Simulation summary

Within r²SCAN, ordered Ba$_{0.25}$Sr$_{0.25}$Ca$_{0.5}$ZnSi (C2/m) is found to have a volume per atom of 23 Å³ per atom.
1T-PtSe2 (P-3m1) (+1.5% biaxial strain in the (0001) plane) was studied in LDA (remark: doubtful: it relaxed to a cell whose proportions differ from the given one's by over 8%), where its volume per atom equals 19 Å³ per atom. As measured, unstrained PtSe2 (P-3m1) has a volume of 20.18 Å³/atom (diffraction).
Within r²SCAN, perovskite potassium trifluoronickelate (biaxial ε$_∥$ = +0.75%, (001) plane) is found to have a maximum site-projected spin moment of 1.705 μB, a strain energy E$_s$ of 0.576 meV/atom and a mean in-plane stress (negative in compression) of 1.419 GPa. Measurements on unstrained KNiF3 (perovskite, Pm-3m) find an ordered moment of 1.9 μB (for Ni, neutron diffraction).
AgCuLa$_2$Ca$_2$O$_8$ (Amm2) was studied in MACE-MPA-0 (machine-learned potential), where its ΔH$_f$ equals -2.2 eV per atom.